| crystal | symmetry | method | volume [Å^3/atom] | expt. |
|---|---|---|---|---|
| Li8Sr2Ga9 | R3, rhombohedral | r²SCAN | 18.2 | - |
| TaRe2P2 | Pmm2, orthorhombic | PBE | 15.1 | - |
| TiNb2O7 | C2/m | r²SCAN | 13.4 | - |
| (SCl3)(PCl6) | P3 | r2SCAN+D4 | 37.5 | - |
| CsKSn2 | C2/c, monoclinic | r²SCAN | 45.5 | - |
| PtCuAl | P63/mmc, hexagonal | r²SCAN | 13.8 | - |
| Na2Mo3O10 | Fmm2, orthorhombic | r²SCAN | 12.3 | - |
| Lu3Pt4Si4 | Immm, orthorhombic | r²SCAN | 17.8 | - |
| TlAuSe2 | Pmmm, orthorhombic | HSEsol | 27.5 | - |
| K3Ag3As2 | R-3m, rhombohedral | HSE06 | 28.5 | volume 27.64 Å³/atom (diffraction) |
| SrCa4La2Hg | P4/mmm, tetragonal | r²SCAN | 40.7 | - |
| Zr2FeH3 | P63/mmc, hexagonal | r²SCAN | 11.5 | - |